Q: What does SCAN give for cubic Fe₃Ge (space group Pm3̄n, no. 223)?
A: The optical reflectance for 589 nm light is 62.63 %, the n(589 nm) is 3.505, the 589 nm extinction coefficient is 4.150, the n(193 nm) is 1.988 and the 193 nm extinction coefficient is 2.163.

Task: estimate the hybrid DFT (HSE06) result for KYIn2Cl6 (space group R3) (R3 order with 70% unlike pairs) (remark: doubtful: it relaxed to a cell whose proportions differ from the given one's by over 8%).
Answer: E_rel (reference: R3 ordering, 100% unlike pairs) 2.772 meV atom⁻¹

Task: estimate the LAK result for Ga2AlPAs2 (space group P3m1) (at 3 GPa).
Answer: computed lowest direct band-gap energy E_dir 2.031 eV

Q: What does vdW-DF3-opt1 give for orthorhombic SrS₃ (space group Aea2, no. 41)?
A: The directionally averaged hole effective mass (harmonic mean) is 0.751 mₑ.

Task: estimate the TM result for trigonal Fe₂Ni₃Ge (space group P3̄m1, no. 164) (under an applied pressure of 4.5 GPa).
Answer: magnetization M 0.98 μ_B/atom

Q: What does DFT (r2SCAN) give for monoclinic CuAgBiO₃ (space group Pc, no. 7)?
A: The θD^el is 253.3 K.

Q: What does DFT (r2SCAN) give for InCrFBrCl (space group Pmm2) (spins alternating (001) planes)?
A: The ρ is 4.456 g/cm^3 and the mean NN distance is 2.492 angstrom.

Measurements on TiO2 (P42/mnm) find a volume of 10.39 Å³/atom (diffraction).
Task: estimate the DFT (r2SCAN) result for fluorite TiO2 (space group Fm-3m).
Answer: average volume per atom 9.2 Å³/atom

Task: estimate the hybrid DFT (HSE06) result for triclinic Pd₂CoNiSb₈ (space group P1̄, no. 2) (+1.5% biaxial strain parallel to (001), zero out-of-plane strain).
Answer: computed band gap Eg 0.00 eV

Q: What does DFT (PBEsol) give for Ca2MoO5 (space group C2)?
A: The CBM effective mass is 3.07 mₑ.

Task: estimate the HSE12s result for monoclinic Zn₄Sn₃SiP₈ (space group C2, no. 5) ((001) biaxial strain, ε = +2.4%).
Answer: computed band gap Eg 1.71 eV

Q: What does DFT (r2SCAN) give for rhombohedral ordered Sn₀.₄Ge₀.₆ (space group R3m, no. 160)?
A: The density of states within about 0.2 eV of the Fermi energy is 0.034 states/eV per atom.

Task: estimate the AK13 result for trigonal Hf₂TiS₄Se₂ (space group P3m1, no. 156).
Answer: computed band gap Eg 0.34 eV

Task: estimate the rVV10 result for triclinic C₁₈H₁₀S₄ (space group P1̄, no. 2).
Answer: average volume per atom 11.9 Å³/atom

Q: What does DFT (r2SCAN) give for triclinic NbV₃O₁₀ (space group P1, no. 1) (under an applied pressure of 6 GPa)?
A: The unit cell dimension a is 5.283 angstrom, the lattice parameter b is 5.266 angstrom, the lattice constant c is 6.215 angstrom, the ρ is 4.070 g/cm^3, the mean NN distance is 1.720 angstrom and the distance from vanadium to the closest atom in its first coordination shell is 1.602 angstrom.

Task: estimate the SevenNet-l3i5 (machine-learned potential) result for orthorhombic Mn₂IrCo₂NiAl₂ (space group Imma, no. 74).
Answer: Hill-averaged shear modulus GH 72.50 GPa, Young's modulus (Voigt–Reuss–Hill average) 192.8 GPa, Poisson's ratio (Hill) 0.330, polycrystalline P-wave velocity 5.678 km s⁻¹, shear sound speed (polycrystalline) 2.863 km s⁻¹ and θD^el 411.8 K